Calculated properties

| Compound | Symmetry | Case | Functional | Remark | Result | observed |
|---|---|---|---|---|---|---|
| (0001) Ti₂AlC MAX phase surface | P6₃/mmc, #194 | - | PBEsol | - | surface formation energy 2.12 J/m^2 | - |
| Sc₂NiSi | Amm2, #38 | - | r²SCAN+rVV10 | - | bulk elastic modulus 102 GPa | - |
| B2 LaMg | Pm-3m | - | anisotropic Eliashberg theory in r²SCAN | - | anisotropic Eliashberg Tc with the r2SCAN functional (incl. SOC correction, if any) 1.9 K | - |
| La₂CuGa | Amm2, #38 | - | r2SCAN | - | G 19 GPa; Young's modulus (Y) 50 GPa | - |
| SrCo2Ge2 | I4/mmm | - | r²SCAN+rVV10 | the magnetic order is undecided | net spin moment 0.00 μB per atom | - |
| β-TaON | - | - | BSE on r²SCAN | - | X-ray linear dichroism (XLD) at the nitrogen K edge 1.31 Mb; BSE depth of the lowest-energy N K-edge XAS peak below the CBM -1.0 eV | - |
| HfTi3 | P63/mmc | - | r²SCAN, from the optical spectrum | - | intraband plasma frequency 3.64 eV | - |
| SrZr₄O₉ | P4/n, #85 | - | HSE06 | - | calculated energy band gap 5.18 eV | - |
| cristobalite-type BAsO₄ | - | - | G₀W₀@r²SCAN (with r²SCAN's spin-orbit coupling added) | - | calculated G0W0+SOC direct band gap 8.75 eV; calculated E_g,dir − E_g (G0W0+SOC) 0.45 eV | - |
| harmunite (CaFe₂O₄) | - | (1 1 0) surface | r2SCAN | - | surface formation energy 1.17 J/m^2 | - |
| ScInTe3 | C2/m | - | r2SCAN | - | r2SCAN electronic dielectric constant 10.75 | - |
| hexagonal WSi₂ | P6₂22, #180 | - | r2SCAN | - | density 9.96 g/cm³; formation energy ΔE_cp relative to the most competing phases 72 meV/atom; E_coh per atom 6.01 eV/atom | density = 10.12 g/cm³ (CrSi2 type (C40), X-ray density) |
| SmZnGe | P6₃/mmc, #194 | - | r2SCAN | - | ρ_ph(300 K) along the best-conducting direction (r2SCAN) 31.57 μΩ-cm | - |
| IrTe2 | P-3m1 | - | r2SCAN | - | superconducting gap variation over the Fermi surface (r2SCAN) 31 %; ξ_clean (r²SCAN) 76 nm; λ_L (clean limit, r2SCAN) 58 nm; λ⟨ω²⟩ (r2SCAN) 137 meV²; electron-phonon-coupling-weighted log-average phonon energy 9.2 meV | - |
| (0 0 1) AgZnGaS₃ surface | P2₁, #4 | - | r²SCAN+rVV10 | - | surface formation energy 0.56 J/m^2 | - |
| InAlTe₃ | Cc, #9 | - | an optimally tuned hybrid (PBE-based) | - | tuned percentage of short-range HF exchange 33.5 %; Wannier function spread (tuning orbital) 3.07 Å² | - |
| Ba₄Ir₃O₁₀ | Cmce, #64 | - | r2SCAN | - | V/N 14.9 A^3/atom | volume = 14.98 Å³/atom (diffraction) |
| BaYAgSe₃ | Cmcm, #63 | - | r²SCANh, of the electrons alone, at long wavelengths | - | optical anisotropy Δn 0.130; refraction index 2.485 | - |
| Aurivillius-phase Bi₂W₂O₉ | Pbcn, #60 | - | HSE06 | - | calculated minimum vertical gap between the valence and conduction bands 3.54 eV | - |
| L12 Cu₃Ag | Pm-3m, #221 | - | G₀W₀@r²SCAN | - | inelastic lifetime τ of 2 eV electrons in the G0W0 approximation 13.4 fs; electron inelastic mean free path λ at 2 eV in the G0W0 approximation 19.4 nm; electron inelastic mean free path λ at 5 eV in the G0W0 approximation 3.2 nm; G0W0 quasiparticle lifetime of holes 2 eV below the Fermi level 22.8 fs; G0W0 hole inelastic mean free path at 2 eV 3.6 nm | - |
| Mg₂CdSe₃ | Cc, #9 | - | r2SCAN | - | net spin moment 0.00 μB per atom | - |
| Bi₃Te₄ | R-3m, #166 | - | r²SCAN+rVV10 | - | net spin moment 0.00 μB per atom | - |
| C15 ScNi₂ | - | - | anisotropic Eliashberg theory in r²SCAN | - | anisotropic Eliashberg Tc with the r2SCAN functional (incl. SOC correction, if any) 0.0 K | - |
| Al | Fm-3m, #225 | - | r²SCAN, from the optical spectrum | - | intraband plasma frequency 12.37 eV | plasma energy = 12.3 eV (Drude fit to optical data) |
| GeAs₄S₇ | P-3m1, #164 | - | r²SCAN with the gap of HSE06, with independent particles | - | Im(ñ) of the film at 193 nm 1.94; 193 nm refractive index (RI) of the film 0.90 | - |
| CuInTeS | Cc, #9 | - | r²SCANh | - | V/N 25.3 A^3/atom | - |
| Zr₄GaC₂ | Cmcm, #63 | - | fully quasi-harmonic phonons in HSE06 (with r²SCAN's k-mesh correction) | - | α_V/3 (300 K, full QHA, HSE06) 6.4 10⁻⁶/K | - |
| rutile GeO₂ | P4₂/mnm, #136 | - | r²SCAN's bands fitted to HSE06's (with spin-orbit coupling) | - | SOC-included HSE06 gap of the input bands 3.82 eV | - |
| Ti2AlSi3 | Amm2 | - | r2SCAN | - | width of the spectral range with hyperbolic behavior 0.00 eV; C*_ab 1; L* value 76; colour coordinate a* 1; CIELAB b* -1; minimum plasma energy over polarizations 2.66 eV | - |
| Sm2Te3 | Pnma | - | r2SCAN | 4f moments left out | net spin moment 0.00 μB per atom | - |
| Ca₂TlPb₅ | Pbam, #55 | - | r²SCAN+rVV10 | - | width of the spectral range with hyperbolic behavior 0.00 eV; C*_ab 2; L* value 93; colour coordinate a* 1; CIELAB b* 2; minimum plasma energy over polarizations 5.48 eV | - |
| CaSc₂Te₄ | P2/m, #10 | - | r²SCAN+rVV10 | - | density 4.88 g/cm³; formation energy ΔE_cp relative to the most competing phases 19 meV/atom; E_coh per atom 4.51 eV/atom | - |